compound	space group	system	functional	computed lowest direct band-gap energy E_dir [eV]	expt.
monoclinic C12H16CdN2S8	#12	-	HSE06+D3(BJ)	2.411	-
Zn3N2	P63/mmc	-	HSE06 hybrid DFT	0.489	Zn3N2 (cubic anti-bixbyite, Ia-3): optical gap 1.32 eV (film, optical transmittance and reflectance)
cubic Rn	#229	at a pressure of 1.5 GPa	HSE06+D3	5.798	-
triclinic ordered HgTe0.5S0.5	#1	+2.4% strain applied along the [100] axis	r2SCAN meta-GGA	1.038	-